Compound, Symmetry, Case, lab value, Theory, Remark, Result
IrKRb₂Cl₆, "I4/m, #87", -, -, PET-MAD-S 1.6 (machine-learned potential), doubtful: the cell is unstable against strain in DFT, bulk elastic modulus 23 GPa
NiRh₂ScB, "P4/mmm, #123", under biaxial strain of +1.5% in the (110) plane, -, PBEsol, without LO-TO splitting, highest Γ-point phonon frequency 593 cm^-1
Al₂In₃P₂Sb₃, "R3m, #160", [11̄00] axis strained uniaxially by +3%, -, HSEsol, -, strain energy Es 6.215 meV/atom; longitudinal stress in uniaxial tension (+) or compression (−) 2.311 GPa
K4IBrCl2F4, Amm2, "-4.5% biaxial strain in the (001) plane, other dimensions held", -, r²SCAN, -, total (electronic + ionic) dielectric constant 6.5
InAl2NSb2, Cm, -, -, revTPSS, -, theoretical energy band gap 0.00 eV
B19 VPt, Pmma, +3% uniaxial strain along [001], unstrained VPt (P4/mmm): volume 14.08 Å³/atom (diffraction), rVV10, -, volume per atom 14.8 A^3/atom
KSi, "P3m1, #156", -, -, HSE06+D3(BJ), -, theoretical energy band gap 0.00 eV
Ni₃RuLu₂, "R3̄m, #166", under biaxial strain of -1.2% in the (101̄0) plane, -, WC, -, theoretical energy band gap 0.00 eV
TaMoIr2, I-4m2, -, -, PBEsol, -, stiffness matrix element C13 231.3 GPa; stiffness matrix element C33 452.9 GPa; stiffness matrix element C44 176.0 GPa; Poisson's ratio from the Hill-averaged bulk and shear moduli 0.299; polycrystalline longitudinal elastic wave velocity vl 5.291 km s⁻¹; transverse sound velocity vt of the polycrystalline aggregate 2.831 km s⁻¹
Zr2Cu2Ag2InAl, P-4m2, -, -, PBEsol, -, bulk elastic modulus 130 GPa
2H-SiC, P63mc, "+2.4% biaxial strain in the (11-20) plane, other dimensions held", "unstrained SiC (3-layer polytype, F-43m): highest zone-centre phonon 795 cm⁻¹ (Raman)", PBEsol, without LO-TO splitting, highest Γ-point phonon frequency 775 cm^-1
Cd2Zn5S5Te2, R3m, -, -, r²SCANh+SOC, -, theoretical energy band gap 0.82 eV
Cd3HgS3Te, R3m, -, -, LC-ωPBE, -, theoretical energy band gap 5.89 eV
CsYSeTe, R3m, -, -, r²SCAN+D3(BJ)-ATM+SOC, -, volume per atom 35.5 A^3/atom
CrHf₂N₃, "Immm, #71", -, -, r²SCAN, without LO-TO splitting, highest Γ-point phonon frequency 648 cm^-1
Ni₂IrPtSi₂, "P3m1, #156", -, -, r²SCAN, -, E_f -0.49 eV/atom
Ru₂ZrSi, "Fm3̄m, #225", using the TiRu₂Si cell parameters, -, HSEsol, -, theoretical energy band gap 0.88 eV
MgBi2S6, C2/m, -, -, MS0, doubtful: it includes the strain energy of another functional's geometry, E_f -0.38 eV/atom
VFe3O6, R3, -, -, BEEF-vdW, not the ground state, net spin moment 1.30 Bohr magnetons per atom
Ga₄Pb₃BaO₁₀, "P1, #1", -, -, GW (G₀W₀@r²SCAN), -, theoretical direct band gap 3.783 eV
Rb2SnBrI3, Immm, -, -, GW (G₀W₀@HSE06), -, theoretical energy band gap 2.05 eV
ordered MoSi₀.₅Ge₁.₅, "Cm, #8", -, -, SCAN, doubtful: it includes the strain energy of another functional's geometry, E_f -0.25 eV/atom
Ga₂Mn₂YC, "P4/mmm, #123", [100] axis strained uniaxially by -3%, -, r²SCAN, -, volume per atom 14.7 A^3/atom
FeInLa₂O₆, "R3̄, #148", -, -, r²SCAN, not the ground state; doubtful, mh* (harmonic average over directions) 1.023 mₑ
Ge₂Si, "I4₁/amd, #141", -, -, PBEsol, -, volume per atom 21.7 A^3/atom
α-CdP₂, -, [010] axis strained uniaxially by -0.5%, "unstrained CdP2 (P43212): highest zone-centre phonon 465.7 cm⁻¹ (single crystal, infrared reflectance)", PBEsol, without LO-TO splitting, highest Γ-point phonon frequency 460 cm^-1
CsHgBiF6, P3, -, -, vdW-DF3-opt1, -, volume per atom 15.5 A^3/atom
SrBaAsI, "R3m, #160", under biaxial strain of +1.6% in the (112̄0) plane, -, PBEsol, without LO-TO splitting, highest Γ-point phonon frequency 146 cm^-1
CsMg4PAs2, P4/mmm, at 4.5 GPa, -, PBEsol, doubtful, total (electronic + ionic) dielectric constant 12.3
Au₃Sr₂Ge, "R3̄m, #166", -, -, r²SCAN, -, volume per atom 22.7 A^3/atom
ordered Hf₀.₅Zr₀.₅Pd, "Pmmm, #47", -, -, PET-OMAD-S (machine-learned potential), doubtful, bulk elastic modulus 138 GPa
Ga₂Au₂Se₃S, "Pm, #6", using the Au₂Al₂Se₃S cell parameters, -, DSH, -, theoretical direct band gap 2.640 eV